Simulation summary

At the DFT-PBEsol level, Cu2MnSbS4 [Fmm2] (parallel spin configuration) shows an average volume per atom of 19.9 Å^3/atom. According to DFT-PBEsol, Sn4Se3Te [Cmmm] (biaxial ε_∥ = +1.2%, (010) plane) has an average volume per atom of 28.1 Å^3/atom. At the PET-MAD-S 1.6+D3(BJ) (machine-learned potential) level, In3PAsSb [Pm] (-2.4% axial strain in the [100] direction) shows an average volume per atom of 28.7 Å^3/atom. According to BEEF-vdW, BaNiCl6 [R-3m] (4 GPa) has an average volume per atom of 22.9 Å^3/atom. According to MACE-MPA-0+D3(BJ) (machine-learned potential), SrScAgTe3 [Cmcm] has an average volume per atom of 27.7 Å^3/atom. According to DFT-PBEsol, PtPdGe2 [Pmn2_1] (biaxial ε_∥ = +1.5%, (001) plane) has an average volume per atom of 16.2 Å^3/atom. According to PBEsol+D3(BJ), NaAs3O4Br2 [Amm2] has an average volume per atom of 15.0 Å^3/atom. Measurements on Li (Im-3m) find a volume of 21.05 Å³/atom (20 K, diffraction). According to DFT (LDA), lithium (Li) [I4/mmm] has an average volume per atom of 19.0 Å^3/atom.